We ran DFT (PBEsol) on V10CoNi [C2/m] (remark: doubtful: the cell and its end members may not have kept one structure) and found that its energy of mixing from V5Co and V5Ni in the Cmmm structure is 1.952 meV/atom.
We ran MACE-MPA-0+D3(BJ) (machine-learned potential) on Ca₂C₃ [Pnnm, No. 58] and found that its energy of formation is -0.12 eV/atom.
When sodium fluoride [P6₃/mmc, No. 194] is calculated with hybrid DFT (HSE06), the computed smallest direct gap is 7.667 eV. Experimentally, NaF (Fm-3m) has a band gap of 11.0 eV.
When Ta₂WSnSe₈ [P3m1, No. 156] is calculated with vdW-DF-cx, the density of states within about 0.4 eV of the Fermi level is 0.469 states/eV per atom.
We ran hybrid DFT (HSE06) on CdPtSn2O6 [Cmmm] (-0.75% uniaxial strain along [001]) (remark: doubtful) and found that its computed band gap is 0.20 eV.
We ran hybrid DFT (HSE06) on Zn [C2/m] and found that its computed band gap is 0.00 eV. Measurements on Zn (P63/mmc) find a band gap of 0 eV (a metal, no gap).
When ordered Sc₀.₅Ga₀.₂₅Al₀.₂₅N [P4/mmm, No. 123] is calculated with DFT (PBEsol), the energy of formation is -1.31 eV/atom.
When RbKS6 [C2/m] is calculated with DFT (r2SCAN), the mean distance from the S site to its first shell of neighbours is 1.958 Å.